Calculations on rhombohedral YScCSe(11-20) surface (#160) (3.6-Å-thick slab) with HISS yield a calculated bandgap of 2.15 eV.
With r²SCAN, we obtain for the (100) surface of Cs2AuBr7 (I4/mmm) (4.0 Å film) an E_surf of 0.11 J m⁻².
With HSE12s, we obtain for monoclinic ZrNbVGe6 (#3) a calculated bandgap of 0.00 eV.
With r2SCAN+SOC, we obtain for monoclinic IrPt3Ge4 (#6) an average DOS within approximately ±0.4 eV of the Fermi level of 0.261 states/eV per atom.
Calculations on a (101)-oriented film of Zr4GaSi (slab thickness of about 8 Å, indexed in the ordered cell, Ga atoms nearest the surface replaced with Cd) with PBEsol yield an average DOS within approximately ±0.2 eV of the Fermi level of 1.053 states/eV per atom.
Calculations on trigonal In2GaPSb2(11-20) surface (#156) (4.4-Å-thick slab) with HSEsol yield a calculated bandgap of 1.84 eV.
Calculations on tetragonal ScCoC2(100) surface (#129) (5.0-Å-thick slab) with LDA (remark: doubtful: it includes the strain energy of another functional's geometry) yield an E_surf of 2.92 J m⁻².
Calculations on a neutral B-on-Rh antisite in LaRh2B2N (I4/mmm) (30-atom cell, from the pure elements) with SG4 (remark: doubtful: it includes the strain energy of another functional's geometry) yield a defect formation energy of 3.48 eV.
Calculations on the neutral Cr vacancy in rhombohedral TiCrC (#160) (36-atom host supercell, chemical potentials taken from the elemental phases) with BLYP (remark: doubtful: it includes the strain energy of another functional's geometry) yield a defect formation energy of 1.47 eV.
Calculations on a neutral Ba-on-Sr antisite in rhombohedral BaSrBiAt (#160) (28-atom host supercell, chemical potentials taken from the elemental phases) with PBEsol yield a defect formation energy of -0.15 eV.
Calculations on In incorporated on the Bi sublattice (site 1 of 2) in rhombohedral La8SnBi4Te3 (#166) (1 in every 8 substituted) with HSE06 yield an average DOS within approximately ±0.4 eV of the Fermi level of 0.281 states/eV per atom.
Calculations on rhombohedral ZnInAsTe(11-20) surface (#160) (6.4-Å-thick slab) with PBEsol yield an E_surf of 0.48 J m⁻².
Calculations on orthorhombic ZrMo2B4(010) surface (#71) (8.2-Å-thick slab) with r²SCAN yield an electron work function of 4.51 eV.
With HSE06, we obtain for Ag incorporated on the In sublattice in tetragonal Zr2PdCu3In2 (#115) (1 in every 8 substituted) a substitution energy of 0.99 eV.
Experiment gives BaSe3 (P-421m) a band gap of 1.6 eV (powder, optical absorption edge). With r²SCAN, we obtain for BaSe3 (Cmcm) a calculated bandgap of 0.45 eV.
With HSE06, we obtain for the (001) surface of ScAu8Ga2 (C2/m) (6.5 Å film) an average DOS within approximately ±0.2 eV of the Fermi level of 0.307 states/eV per atom.
Calculations on Sr2RhZn (R3m) with PBEsol yield an average DOS within approximately ±0.2 eV of the Fermi level of 0.719 states/eV per atom, an average Fermi velocity of 4.111 10⁵ m/s, a Hill shear modulus of 10.28 GPa, a Hill Young's modulus EH of 27.27 GPa, a C11 of 67.73 GPa and a C12 of 35.81 GPa.
With MACE-MPA-0 (machine-learned potential), we obtain for Cd4Se3S (Amm2) an energy of mixing ΔE_mix (reference states: CdSe and CdS, both in space group P42/mnm) of 4.784 meV/atom.
With r²SCAN, we obtain for C incorporated on the P sublattice (4-fold site) in rhombohedral RbZn4P3 (#166) (1 in every 12 substituted) (remark: doubtful) a total spin moment per cell of 0.485 μ_B and a maximum spin magnetic moment on a single atom of 0.047 μ_B.
With HSE06+D3(BJ), we obtain for a sheet of CoO2 (R-3m) (1 layer) a valence band maximum below the vacuum level of 9.60 eV.
Calculations on monoclinic Fe8Al2Si(100) surface (#12) (15.0-Å-thick slab) with r²SCAN (remark: doubtful: it includes the strain energy of another functional's geometry) yield an E_surf of 1.94 J m⁻².
Calculations on Rb incorporated on the Ba sublattice in NiAs-type BaO (#194) (1 in every 18 substituted) with r²SCAN yield a lattice parameter along the a axis of 3.798 Å, a length of lattice vector c of 6.607 Å, a mean dopant–neighbour distance over the 6 closest atoms of 2.920 Å and a volume change per atom of 0.472 %.
Calculations on tetragonal Sr2AlBiO6(100) surface (#87) (5.6-Å-thick slab) with HSE06 yield a conduction band minimum below the vacuum level of 3.53 eV.
Calculations on Pb incorporated on the Zr sublattice (site 2 of 2) in orthorhombic Zr3SiO (#63) (x_Pb = 8.33%) with PBEsol yield an average DOS within approximately ±0.4 eV of the Fermi level of 0.504 states/eV per atom.
Calculations on cubic CaLaAuCu (#216) with r2SCAN+SOC yield an average DOS within approximately ±0.4 eV of the Fermi level of 0.640 states/eV per atom.
Calculations on the (101) surface of Mn5Fe2Ni3 (P4/mmm) (11.2 Å film) with HSE06 (remark: doubtful: the cells may be in different spin or electronic states, so their differences needn't come from the stated change) yield an average DOS within approximately ±0.2 eV of the Fermi level of 0.157 states/eV per atom and a spin polarisation near the Fermi level of 43.73 %.
In experiments on undoped CdSnO3 (ilmenite, R-3), the band gap is 3.07 eV. Calculations on Ag incorporated on the Sn sublattice in rhombohedral CdSnO3 (x_Ag = 25%) with r²SCAN yield a calculated max. energy gap near EF of 0.481 eV and a calculated E_gap (HOMO-LUMO) of 0.481 eV.
With r2SCAN+D3(BJ), we obtain for a two-dimensional structure of monoclinic Hf2ZrTi2S10 (#12) (1L nanosheet) an effective mass of electrons of 0.58 m_0.
With PBEsol, we obtain for rhombohedral NbCo2Ni(0001) surface (#166) (12.3-Å-thick slab) an average DOS within approximately ±0.2 eV of the Fermi level of 0.906 states/eV per atom, a spin polarisation near the Fermi level of -51.58 % and a maximum spin magnetic moment on a single atom of 0.845 μ_B.
Calculations on Hf incorporated on the La sublattice (next to 4 Ag, 6 La and 4 Mg) in monoclinic Mg2La3Ag (#12) (1 in every 12 substituted) with TASK yield an average DOS within approximately ±0.4 eV of the Fermi level of 0.829 states/eV per atom.
With r²SCAN, we obtain for orthorhombic Ba2LaO3 (#71) an average DOS within approximately ±0.2 eV of the Fermi level of 0.265 states/eV per atom.
Calculations on IrRh3Al12 (Imm2) with r²SCAN yield a ρ of 5.637 g/cm³, a mean nearest-neighbour distance of 2.501 Å, a lattice parameter along the a axis of 4.257 Å, a lattice parameter b of 15.48 Å, a length of lattice vector c of 7.373 Å and an average bond length from Ir to its 11 closest atoms of 2.659 Å.